{"compound": "AuGa₂ (C₁) with Ga richness of 0.8", "method": "VASP (PBEsol)", "relative surface area of {100} faces [%]": 0.388, "work-function variation [meV]": 72, "average surface stress τ_avg [N/m]": 1.41}
{"compound": "tetragonal LiBO₂", "system": "neutral B-site vacancy (VB)", "method": "r2SCAN", "ΔM_tot per vacancy [μ_B]": 3}
{"compound": "BaAu", "space_group": "P-6m2", "method": "PBE", "total magnetic moment per atom [μB/atom]": 0.0}
{"compound": "Ag", "space_group": "Fm3̄m", "method": "r2SCAN", "formation energy per atom [eV atom⁻¹]": 0.0}
{"compound": "PbGe(BO₃)₂", "space_group": "R3̄", "method": "PBEsol", "mass per unit volume [g/cm3]": 5.99}
{"compound": "TbRu₂Si₂", "space_group": "I4/mmm", "experiment": "volume = 16.53 Å³/atom (diffraction)", "method": "r2SCAN", "atomic volume [Å3/atom]": 17}
{"compound": "wurtzite BP", "experiment": "BP (F-43m): band gap = 2.0 eV (298 K)", "method": "HSE06", "calculated E_gap [eV]": 1.7}
{"compound": "AlB2-type ThNi₂(112̄0)", "system": "spin-unpolarized", "method": "PBE", "E_vac − E_F [eV]": 3.8}